Computed values

V2Mo3 [R-3m], (11-20) surface
functional: DFT-r2SCAN
surface energy: 3.01 J/m²

Ba2ZnTaO6(110) slab [Fm-3m]
functional: r²SCAN+rVV10
work function: 6.10 eV

KMgAlAs2 [P21/c]
functional: DFT-r2SCAN
lattice thermal conductivity along a at 300 K by the Boltzmann equation in r2SCAN: 5.46 W/(m K)
lattice thermal conductivity along b at 300 K by the Boltzmann equation in r2SCAN: 5.11 W/(m K)
lattice thermal conductivity along c at 300 K by the Boltzmann equation in r2SCAN: 1.90 W/(m K)
free path beyond which half of the heat is carried at 300 K by the Boltzmann equation in r2SCAN: 30.8 nm
mean lattice thermal conductivity with one isotope of each element at 300 K by the Boltzmann equation in r2SCAN: 4.19 W/(m K)
share of the heat-carrying phonons' scattering that is by four-phonon collisions at 300 K by the Boltzmann equation in r2SCAN: 10.0 %

KVWO6 [Cc]
functional: at 0 K, r²SCAN
largest clamped Pockels coefficient r: 45.42 pm/V
largest clamped n³r over the permittivity along the field: 6.58 pm/V
clamped n³r in the best direction: 465.9 pm/V

Mo3Tc2Si3 [Ibam], spin-orbit: if heavy
functional: isotropic Eliashberg theory in r²SCAN
superconducting temperature by isotropic Eliashberg theory: 11.9 K

Na2SbAsSeS3 [P1]
functional: DFT-HSE06
calculated band gap: 1.65 eV

MgAlSbTe [Pmn21], wavelength: 355, thickness: 2000, diameter: 80, bias: 5, gap: HSE06, bands: semilocal
functional: HSE06, with r²SCAN's spin-orbit correction
calculated band gap in the photodiode: 2.18 eV

Mg2SeS [R-3m]
functional: r²SCAN+rVV10
calculated band gap: 2.92 eV

Ba5Sb3 [P63/mcm]
functional: DFT-HSE06
calculated band gap: 0.33 eV

alpha-GaO(OH) [Pnma]
functional: DFT-HSE06
calculated band gap: 5.42 eV
measured: GaO(OH) (Pnma): band gap = 5.27 eV (film)

CuZn2GaTe4(102) slab [I-42m]
functional: DFT-r2SCAN
surface energy: 0.36 J/m²

Tl2GeTe5 [I4/mcm]
functional: r²SCAN+rVV10
formation energy: -0.18 eV per atom

Ca2LaY5Te8 [R-3m]
functional: r²SCAN+rVV10, from the optical spectrum
plasma energy of the free electrons: 2.77 eV

RbNaNb2Se4 [P21/m]
functional: r²SCAN+rVV10
density: 5.68 g/cm³
energy above competing phases: 76 meV/atom
cohesive energy: 4.43 eV/atom
states at Fermi level: 0.26 per eV per atom

L10 MnGa [P4/mmm]
functional: DFT-r2SCAN
density: 7.33 g/cm³
energy above competing phases: -50 meV/atom
cohesive energy: 3.27 eV/atom
states at Fermi level: 0.33 per eV per atom

LiCu2TaS4 [P-42m], temperature: 300
functional: DFT-r2SCAN
lattice thermal conductivity along c at 300 K by the Boltzmann equation in r2SCAN: 1.97 W/(m K)

monoclinic GaAlO3 [C2/m]
functional: DFT-r2SCAN
electronic permittivity by r2SCAN: 3.34

BPO4 [I-4], temperature: 300, grain: 20
functional: Boltzmann equation in PET-MAD, on a structure that the potential relaxed and DFT didn't
share of the lattice thermal conductivity that is tunnelling between modes at 300 K by the Boltzmann equation in a learned potential: 0.51 %
share of the heat-carrying phonons' scattering that is by four-phonon collisions at 300 K by the Boltzmann equation in a learned potential: 10.4 %
free path beyond which half of the heat is carried at 300 K by the Boltzmann equation in a learned potential: 40.6 nm
lattice thermal conductivity along a at 300 K by the Boltzmann equation in a learned potential: 45.86 W/(m K)
lattice thermal conductivity along b at 300 K by the Boltzmann equation in a learned potential: 45.86 W/(m K)
lattice thermal conductivity along c at 300 K by the Boltzmann equation in a learned potential: 39.01 W/(m K)

GeSbSe [Pnna], temperature: 600, bands: hse06, doping: 19
functional: Boltzmann transport at a constant relaxation time (r²SCAN's bands fitted to HSE06's, with spin-orbit coupling)
Seebeck coefficient with 10¹⁹ electrons per cm³ at 600 K from the bands alone: -369 μV/K
conductivity mass with 10¹⁹ electrons per cm³ at 600 K: 0.50 mₑ
complexity factor with 10¹⁹ electrons per cm³ at 600 K: 2.3
peak power factor with electrons at 600 K for 10 fs: 23.4 μW/(cm K²)
peak power factor with electrons at 600 K for 10 fs along the best axis: 38.6 μW/(cm K²)
ratio of the best axis's peak power factor with electrons at 600 K to the worst axis's at that doping: 6.1

ZrCuPS [P3m1]
functional: DFT-r2SCAN
shear modulus: 57 GPa
Young's modulus: 146 GPa

Mg2TiN2F2 [R-3m]
functional: HSE06+D3
remark: with a line 75% as strong at 754 cm⁻¹
frequency of the strongest Raman line in HSE06: 514 cm⁻¹

ordered Mg2.5Zn0.5Sb2 [Pm]
functional: r²SCAN's bands fitted to HSE06's (with spin-orbit coupling)
band gap of the bands used, in HSE06 with spin-orbit coupling: 0.14 eV

CoZn [Pmma]
functional: DFT-r2SCAN
net magnetic moment: 0.00 μB per atom

LaAg8Ga4 [I4/mcm]
functional: DFT-PBEsol
bulk modulus: 91 GPa